First-principles data

Formula	Symmetry	System	experiment	Functional	Result
CsLaZr2O6	Amm2, orthorhombic	-	-	DFT (PBEsol)	hole effective mass (harmonic mean over directions) 1.387 m₀
MnFePtNi	P4mm, tetragonal	(110) in-plane biaxial strain of -1.6%	-	DFT (PBEsol)	lattice parameter a 2.688 angstrom; c 6.873 angstrom; calculated density 12.20 g/cc; mean nearest-neighbour distance 2.485 angstrom; distance from nickel to the closest atom in its first coordination shell 2.434 angstrom; maximum first-shell bond length around nickel 2.688 angstrom
hexagonal AgNiO2	P63/mmc, hexagonal	-	AgNiO2 (2H hexagonal, charge-ordered sqrt3 x sqrt3 cell, P6322): ordered moment = 1.522 μB (for Ni, 4 K, neutron powder diffraction)	vdW-DF	electronic density of states at the Fermi level N(EF) 0.522 states/eV per atom; spin polarization around the Fermi energy 73.90 %; max. atomic spin moment ms 0.727 Bohr magnetons
ordered Sn0.25Ge0.5Si0.25O2	Pmmm, orthorhombic	uniaxial [010] strain of +1%	-	HSE06@PBE	computed bandgap energy 2.90 eV